K4Au6S5 (P-62c): theory against experiment

Volume: calculated: PBEsol 25.95 Å³/atom; r²SCAN+rVV10 25.82 Å³/atom | measured: 26.39 Å³/atom (diffraction)